Calculated properties

Within r2SCANh, LiLuW2O8 (P2/c) is found to have a calculated VBM–CBM gap of 4.92 eV.
Co2Be3Si (I4/mmm) was studied in DFT (r2SCAN), where its shear modulus equals 127 GPa and its elastic modulus (E) equals 313 GPa.
Mn6FeOsIr2 (I4_1md) was studied in DFT (r2SCAN), where its density ρ equals 11.72 g/cm^3, its energy relative to the most stable decomposition products equals 46 meV atom⁻¹, its cohesive energy per atom equals 4.88 eV atom⁻¹ and its DOS at the Fermi level equals 0.49 per eV per atom.
Within r2SCAN+rVV10, NaIn3S4 (I422) is found to have an E_f of -0.79 eV atom⁻¹.
Within DFT (r2SCAN), TlTaO3 (R3m) is found to have a density ρ of 10.70 g/cm^3, an energy relative to the most stable decomposition products of 92 meV atom⁻¹ and a cohesive energy per atom of 6.10 eV atom⁻¹.
MgFeRhS4 (Imma) was studied in DFT (r2SCAN), where its calculated VBM–CBM gap equals 0.57 eV.
Experimentally, LiLuF4 (I41/a) has a band gap of 11.0 eV (scheelite). Within hybrid DFT (HSE06), scheelite LiLuF4 is found to have a calculated VBM–CBM gap of 10.02 eV.
Mn3Pd2F10 (P-421m) was studied in r2SCAN+U, where its E_f equals -2.34 eV atom⁻¹.
Within DFT (r2SCAN), KTaSe3 (P2_1) is found to have an atomic volume of 28.5 Å³/atom.
When TiO2 (P42/mnm) is measured, the volume is 10.41 Å³/atom (diffraction). Within DFT (r2SCAN), cotunnite-type TiO2 (Pnma) is found to have an atomic volume of 8.5 Å³/atom.
Within DFT (r2SCAN), LaNb3O6 (Cm) (gap: HSE06, wavelength: 589, thickness: 500) is found to have a calculated Kane energy at the minimum direct band gap of 1.80 eV.
YPt2Ge (P6_3/mmc) was studied in r2SCAN+rVV10, where its atomic volume equals 18.4 Å³/atom.
In the lab, Rb2SeCl6 (Fm-3m) shows a volume of 27.59 Å³/atom (diffraction). Rb2SeCl6 (Fm-3m) was studied in DFT (r2SCAN), where its atomic volume equals 28.4 Å³/atom.
Within r2SCAN+rVV10, Bi2O3 (Cmc2_1) is found to have a magnetization M of 0.00 μB per atom.
Within hybrid DFT (HSE06), CaTaF7 (P2_1/m) is found to have an atomic volume of 16.3 Å³/atom.
Within DFT (PBE), W2Ni3Be (P6_3/mmc) is found to have a magnetization M of 0.00 μB per atom.
Within DFT (PBE), TiNb3 (P4/mmm) is found to have an E_f of 0.04 eV atom⁻¹.
As measured, KAuTe (P63/mmc) has a volume of 30.36 Å³/atom (diffraction). Within DFT (r2SCAN), KAuTe (Ibam) is found to have an atomic volume of 35.1 Å³/atom.
Within DFT (PBE), CeIr3 (R-3m) is found to have an E_f of -0.60 eV atom⁻¹.
Within r2SCAN+U+rVV10, MnFeO(PO4) (C2/c) is found to have an atomic volume of 11.4 Å³/atom.
SrNiRhSi2 (I-4m2) was studied in DFT (r2SCAN), where its density ρ equals 5.86 g/cm^3, its energy relative to the most stable decomposition products equals 59 meV atom⁻¹, its cohesive energy per atom equals 4.97 eV atom⁻¹ and its DOS at the Fermi level equals 0.65 per eV per atom.
VO2(OH) (P2_12_12_1) was studied in r2SCAN+rVV10, where its density ρ equals 3.10 g/cm^3, its energy relative to the most stable decomposition products equals 4 meV atom⁻¹ and its cohesive energy per atom equals 5.23 eV atom⁻¹.
Within r2SCAN+U+rVV10, V2Br5Cl (Cm) (remark: the magnetic order is undecided) is found to have a magnetization M of 0.50 μB per atom.
Within DFT (PBE), LiZn2ReN4 (Pmn2_1) is found to have an atomic volume of 12.4 Å³/atom.